Simulation summary

| Compound | Symmetry | Case | Method | Result | lab value |
|---|---|---|---|---|---|
| (100) tetragonal SrMgGaGe2 surface | I-4m2, no. 119 | thickness t = 8.6 Å | rev-vdW-DF2 | density of states within about 0.2 eV of the Fermi level 0.450 states/eV per atom | - |
| monoclinic Pt2Se3 | C2/m, no. 12 | point defect Se_i×, 30-atom simulation cell | rev-vdW-DF2 | density of states within about 0.4 eV of the Fermi level 0.309 states/eV per atom | - |
| trigonal Hf4TaSe5Te5 | P3m1, no. 156 | point defect Bi_Hf (site 4 of 4), on 1 of 12 sublattice sites | HSE06+D3(BJ) | density of states within about 0.4 eV of the Fermi level 0.228 states/eV per atom | - |
| orthorhombic Sr5Pb3F | Fmmm, no. 69 | point defect V_Pb× (9-fold site), 36-atom simulation cell | r2SCAN+SOC | density of states within about 0.4 eV of the Fermi level 0.411 states/eV per atom | - |
| HfPdGe | P63mc | - | PBEsol+DMFT | largest lasting moment of a d shell in the paramagnet 0.029 μB; largest instantaneous moment of a d shell 0.813 μB | - |
| L12 PdCu3 | - | - | WC | density of states within about 0.4 eV of the Fermi level 0.382 states/eV per atom | - |
| (100) tetragonal RbCl2 surface | I4/mmm, no. 139 | thickness t = 9.0 Å | SevenNet-l3i5+D3(BJ) (machine-learned potential) | surface energy 0.29 J/m² | - |
| tetragonal CoPt | P4/nmm, no. 129 | - | r2SCAN | formation energy -0.09 eV per atom | CoPt (P4/mmm): formation enthalpy = -25 kJ/mol (thermochemical compilation) |